How well do first-principles methods describe α-FeO(OH)?

Static dielectric constant
- measured: 12 (goethite, mineral, radio to microwave frequency)
- measured: 11.7 (goethite)
- calculated, r²SCAN+U and HSE06: 13

Néel temperature
- measured: 393.3 K (α, natural sample)
- measured: 120 °C, or 393 K (goethite (α), single crystal, magnetic susceptibility)
- measured: 400 K (goethite, approximate value)
- measured: 385 K (goethite (α-FeOOH), approximate)
- calculated, r²SCAN+U: 364 K

Highest zone-center phonon (calculated without LO-TO splitting)
- measured: 3082 cm⁻¹ (alpha, orthorhombic goethite, single crystal, 300 K, Raman)
- calculated, r²SCAN+U: 3349 cm⁻¹